First-principles data

Task: estimate the HSE result for K2TlVSe4 in I-42m.
Answer: theoretical minimum direct energy gap 2.194 eV

Q: What does GGA-PBEsol give for the (11-20) surface of SrMgPd2 in R-3m (6.8 Å film)?
A: The near-Fermi-level density of states (DOS, window half-width ≈ 0.2 eV) is 0.515 states/eV per atom.

Task: estimate the MACE-MPA-0 (machine-learned potential) result for Mo on the Ta site in Hf-Ta-Ag compound HfTaAg in P4/nmm (1 in 8).
Answer: substitution energy E_sub -0.26 eV

Q: What does HISS+SOC give for the (100) surface of Ir-Pt compound IrPt in P4/nmm (6.8 Å film)?
A: The work function φ is 4.86 eV.

Q: What does HSE give for Bi on the Sb site in filled skutterudite SrRu4Sb12 (1 in 24)?
A: The near-Fermi-level density of states (DOS, window half-width ≈ 0.4 eV) is 0.480 states/eV per atom.

Q: What does r²SCAN give for the Sr-Zn-Al compound Sr6Zn5Al in Cmmm?
A: The volume per atom is 29.7 Å³ per atom.

Task: estimate the MACE-MPA-0 (machine-learned potential) result for Ca2HfPbO6 (calcium hafnium lead oxide) in P2_1/c (remark: without LO-TO splitting).
Answer: highest phonon wavenumber at q = 0 (without LO–TO splitting) 701 1/cm

Q: What does GGA-PBEsol give for Li3Al2GaO6 (lithium aluminum gallium oxide) in Cm?
A: The ε_s is 9.2.

Task: estimate the DFT-LDA result for the (10-11) surface of Ca-Zn-Bi compound CaZn2Bi2 in P-3m1 (10.4 Å film).
Answer: electron affinity (EA) 3.99 eV

Q: What does r²SCAN give for Nb on the Hf site in Sc-Hf-Pd compound Sc3HfPd4 in R-3m (1 in 4)?
A: The substitution energy E_sub is 1.54 eV.

Task: estimate the GGA-PBEsol result for the (010) surface of TiCo in Pnma (12.2 Å film).
Answer: near-Fermi-level density of states (DOS, window half-width ≈ 0.2 eV) 0.859 states/eV per atom

Q: What does SevenNet-0 (machine-learned potential) give for N on the O site (4-fold site) in La2ScPdO6 (lanthanum scandium palladium oxide) in C2/m (1 in 18)?
A: The substitution energy E_sub is 3.95 eV.

Q: What does GGA-PBEsol give for LiTl4F5 (lithium thallium fluoride) in I4/m?
A: The lattice parameter a is 9.513 Å and the c is 3.912 Å.

Q: What does rVV10 give for an ultrathin sheet of cobalt(II) fluorosulfate in P-3 (1 layer)?
A: The total magnetic moment per atom is 0.27 μB/atom.

Q: What does GGA-PBEsol give for the (010) surface of ZrMnP in Pnma (5.4 Å film)?
A: The γ_surf is 2.51 J m-2.

Task: estimate the r2SCAN+D3(BJ)-ATM result for the (100) surface of cesium tetrafluoroantimonate(III) in C2 (11.3 Å film).
Answer: γ_surf 0.17 J m-2

Task: estimate the GGA-PBEsol result for PbSn4Se5 (lead tin selenide) in C2/m.
Answer: theoretical VBM–CBM gap 0.00 eV

Q: What does r2SCAN+D4 give for a neutral S vacancy (site 2 of 3) in In8Te2Se3S3 in Pm (32-atom cell, from the pure elements) (remark: doubtful: it includes the strain energy of another functional's geometry)?
A: The defect formation enthalpy ΔH_f is 2.93 eV.

Q: What does r2SCAN+SOC give for the (101) surface of Mg-Zr compound Mg5Zr4 in I4/mmm (7.6 Å film)?
A: The near-Fermi-level density of states (DOS, window half-width ≈ 0.2 eV) is 0.999 states/eV per atom.

Q: What does GGA-PBEsol give for the (11-20) surface of Zr4Sn2CN in P-3m1 (8.3 Å film)?
A: The work function φ is 3.48 eV.

Q: What does r2SCAN+D3(BJ)-ATM give for Se on the Br site in NbBr2I2 in Immm (1 in 12)?
A: The total spin magnetic moment of the cell is 1 μB and the largest on-site spin moment is 0.544 μB.

Q: What does r2SCAN+D3(BJ) give for an ultrathin sheet of Hf3TaSe8 (hafnium tantalum selenide) in P2/m (1 layer)?
A: The work function φ is 5.05 eV.

Q: What does GGA-PBEsol give for Zr on the Y site in Y2Al3Si2 (yttrium aluminum silicide) in C2/m (1 in 8)?
A: The substitution energy E_sub is 0.19 eV.

Q: What does r²SCAN give for the (100) surface of YNbAsO in P4/nmm (5.9 Å film)?
A: The near-Fermi-level density of states (DOS, window half-width ≈ 0.2 eV) is 0.697 states/eV per atom.

Q: What does r²SCAN give for the Gd-Lu-Ti-Ir compound GdLuTi4Ir4 in Cmmm?
A: The total magnetic moment per atom is 0.81 μB/atom.

Task: estimate the r2SCAN+D3(BJ) result for the (10-10) surface of Ti-Cu-Al compound Ti2CuAl3 in P6_3/mmc (8.9 Å film).
Answer: total magnetic moment per atom 0.34 μB/atom

Q: What does BEEF-vdW give for the (0001) surface of Pd-Au-Sn compound Pd8AuSn6 in R-3 (10.9 Å film) (remark: doubtful: it includes the strain energy of another functional's geometry)?
A: The γ_surf is 0.58 J m-2.

Task: estimate the PBEsol+SOC result for the (110) surface of Ta-V-Ru-Al compound TaVRuAl in F-43m (4.4 Å film).
Answer: near-Fermi-level density of states (DOS, window half-width ≈ 0.2 eV) 1.141 states/eV per atom, largest on-site spin moment 1.856 μB and largest magnitude of the atomic orbital moment μ_L 0.058 μB

Task: estimate the r²SCAN result for neutral antisite Al on the vanadium sublattice in V-Co-Al compound VCo9Al2 in P4/mmm (48-atom cell) (remark: doubtful).
Answer: near-Fermi-level density of states (DOS, window half-width ≈ 0.4 eV) 0.696 states/eV per atom, DOS spin polarization near E_F -49.99 % and largest on-site spin moment 1.600 μB

Task: estimate the DFT-LDA result for the (001) surface of Ni2B in Pnma (12.5 Å film).
Answer: near-Fermi-level density of states (DOS, window half-width ≈ 0.2 eV) 0.586 states/eV per atom

Task: estimate the HISS result for an ultrathin sheet of 14H-lead(II) iodide in P3m1 (3 layers).
Answer: theoretical VBM–CBM gap 3.31 eV
Experiment gives PbI2 (R-3m) a band gap of 2.8 eV (film, 2 layers, scanning tunnelling spectroscopy).

Task: estimate the DFT-LDA result for LuScInF7 (lutetium scandium indium fluoride) in Immm.
Answer: harmonic mean of the directional hole effective masses 3.059 m_e